{"compound": "hexagonal WMoSe₂Te₂", "space_group": "P6̄m2", "system": "-2.25% biaxial strain in the (0001) plane, other dimensions held", "method": "HSE06", "theoretical energy band gap [eV]": 0.80}
{"compound": "double perovskite Ba₂NiWO₆", "system": "+6.75% shear strain between [110] and [001]", "method": "PBE+U", "theoretical energy band gap [eV]": 2.74, "measured": "unstrained Ba2NiWO6 (Fm-3m): band gap = 3.2 eV (powder, UV-visible diffuse reflectance)"}
{"compound": "rhombohedral Ti₄Cr₂AlSn", "space_group": "R3̄m", "system": "on the lattice of Ti4Mo2AlSn", "method": "GGA-PBEsol", "theoretical energy band gap [eV]": 0.00}
{"compound": "cubic Ru₃Sb", "space_group": "Pm3̄m", "system": "on the lattice of Ni3Sb", "method": "GGA-PBE", "theoretical energy band gap [eV]": 0.00}
{"compound": "zinc-blende CuCl", "space_group": "F-43m", "method": "HSE06", "theoretical energy band gap [eV]": 2.35, "measured": "band gap = 3.3 eV (approximate)"}
{"compound": "WMoAl10", "space_group": "P312", "system": "+1% uniaxial strain along [11-20]", "method": "GGA-PBEsol", "theoretical energy band gap [eV]": 0.00}
{"compound": "KLi6BiO6", "space_group": "R-3m", "method": "HSE06@PBE", "theoretical energy band gap [eV]": 2.99}
{"compound": "TaWMo2C4", "space_group": "P-6m2", "system": "-1.5% uniaxial strain along [1-100]", "method": "AM05", "theoretical energy band gap [eV]": 0.00}
{"compound": "LaLuAl2O6", "space_group": "P4/mmm", "system": "at 7.5 GPa", "method": "HSE06@PBE", "theoretical energy band gap [eV]": 4.98}
{"compound": "rutile SnO₂", "system": "-0.8% biaxial strain in the (001) plane", "method": "PBE+D3(BJ)", "theoretical energy band gap [eV]": 0.86, "measured": "unstrained SnO2 (rutile, P42/mnm): band gap = 3.5 eV"}
{"compound": "SnSiO4", "space_group": "Cmmm", "system": "+2.4% biaxial strain in the (001) plane", "method": "GGA-PBE", "theoretical energy band gap [eV]": 1.46}
{"compound": "trigonal SrCd₂Sb₂", "space_group": "P3̄m1", "system": "on the lattice of SrMg2Sb2", "method": "GGA-PBEsol", "theoretical energy band gap [eV]": 0.00}
{"compound": "rhombohedral Li₂NbBiO₆", "space_group": "R3", "method": "GGA-PBE", "theoretical energy band gap [eV]": 1.65}
{"compound": "monoclinic Ga₂Al₂SbAs₃", "space_group": "Cm", "system": "+0.75% biaxial strain in the (010) plane", "method": "WC", "theoretical energy band gap [eV]": 0.33}
{"compound": "InSe", "system": "isolated sheet, +4% uniaxial strain along a shortest lattice vector, other dimensions held", "method": "HSE06", "theoretical energy band gap [eV]": 2.15}
{"compound": "MgSnN2", "space_group": "R3m", "method": "LAK", "theoretical energy band gap [eV]": 0.22, "measured": "MgSnN2 (alloy, Fm-3m): band gap = 2.3 eV"}
{"compound": "trigonal Ga₂AlP₃", "space_group": "P3m1", "system": "-1% biaxial strain in the (0001) plane", "method": "GW (G0W0 from LDA)", "theoretical energy band gap [eV]": 2.12}
{"compound": "hexagonal Ag₃Cu₃Sn₂", "space_group": "P6̄m2", "system": "+1.2% uniaxial strain along [1-100]", "method": "r²SCAN", "theoretical energy band gap [eV]": 0.00}
{"compound": "GaSe", "system": "isolated sheet, -2% biaxial strain in its plane", "method": "HSE06@PBE", "theoretical energy band gap [eV]": 3.27}
{"compound": "TiPBr", "space_group": "P3m1", "system": "-1.5% biaxial strain in the (0001) plane, other dimensions held", "method": "HSE06", "theoretical energy band gap [eV]": 1.66}
{"compound": "6R-PbI₂", "method": "GW (G0W0 from PBEsol)", "theoretical energy band gap [eV]": 3.09, "measured": "PbI2 (hexagonal, P-3m1): band gap = 2.3 eV (300 K, direct)"}
{"compound": "BaYMn2O5", "space_group": "P4/mmm", "system": "spins alternating (001) planes", "method": "LDA", "theoretical energy band gap [eV]": 0.00}
{"compound": "HfV3C4", "space_group": "C2/m", "method": "r²SCAN", "theoretical energy band gap [eV]": 0.00}
{"compound": "HfW3C2", "space_group": "P63/mmc", "method": "GGA-PBE", "theoretical energy band gap [eV]": 0.00}